CoInCm2O6 in P2_1/c | r²SCAN | shear modulus: 72 GPa | Young's modulus: 191 GPa
NbNaB2O6 in Pna2_1 | r²SCAN | density: 3.05 g/cm³ | energy above competing phases: 36 meV/atom | cohesive energy: 6.33 eV/atom
ZrI2Cl in Pmm2 | r2SCAN+rVV10 | volume: 35.4 Å³/atom
Mg3P2 in Ia-3 | r²SCAN | volume: 21.6 Å³/atom; vs lab value: volume = 21.65 Å³/atom (diffraction)
rock-salt ScS in Fm-3m | GGA-PBE | density: 3.60 g/cm³ | cohesive energy: 5.48 eV/atom | states at Fermi level: 0.54 per eV per atom; vs lab value: density = 3.59 g/cm³ (pycnometry)
CsRb4Au5 in I4/m | GGA-PBE | density: 5.21 g/cm³ | energy above competing phases: 15 meV/atom | cohesive energy: 2.17 eV/atom
ScNa3F6 in R3 | r²SCAN | density: 2.83 g/cm³ | cohesive energy: 4.77 eV/atom; vs lab value: ScNa3F6 (β, P21/c): density = 2.87 g/cm³ (X-ray density, X-ray diffraction)
B4O4F4 in I4/mmm | an optimally tuned hybrid (PBE-based) | computed excess of the least direct gap over the band gap, by the optimally tuned hybrid: 0.03 eV | tuned share of exact exchange at short range: 48.7 % | spread of the Wannier function that it's tuned on: 4.39 Å²
CoNi2In3 in Cmmm | r²SCAN | volume: 17.4 Å³/atom
MoVMgO4 in Imma | r2SCAN+U | net moment: 0.00 μB/atom
MnBeP in Pnma | r²SCAN | energy of formation: -0.26 eV/atom
Mo3Sb in Pm-3n | r²SCAN | net moment: 0.00 μB/atom
AgMoO2F4 in P-1 | r²SCAN | energy of formation: -2.03 eV/atom
TcTiLi4O6 in C2/m | r²SCAN | computed band gap: 1.22 eV
ReNiCl6 in Fdd2 | r2SCAN+rVV10 | density: 4.21 g/cm³ | cohesive energy: 3.61 eV/atom
K2LiInF6 in Fm-3m | r²SCAN | energy of formation: -3.03 eV/atom
CuNi2(CN)3 in Cmc21 | GGA-PBEsol | volume: 10.7 Å³/atom
Pt2IrSc in P4/mmm | r²SCAN | bulk modulus: 236 GPa
CsNa2BSe3 in Pmmn | HSE | computed band gap: 2.87 eV
Fe3Ba3O7 in C2/c | r²SCAN | energy of formation: -2.23 eV/atom
NaPdZr2F11 in C2/m | GGA-PBE | density: 3.70 g/cm³ | energy above competing phases: -17 meV/atom | cohesive energy: 5.10 eV/atom
CuAuI2 in C2/m | HSE | computed band gap: 2.17 eV
BaK2Br4 in I-42d | HSEsol | net moment: 0.00 μB/atom
Rh5La2Te3 in P-4m2 | r²SCAN | density: 9.26 g/cm³ | energy above competing phases: 162 meV/atom | cohesive energy: 4.97 eV/atom | states at Fermi level: 0.52 per eV per atom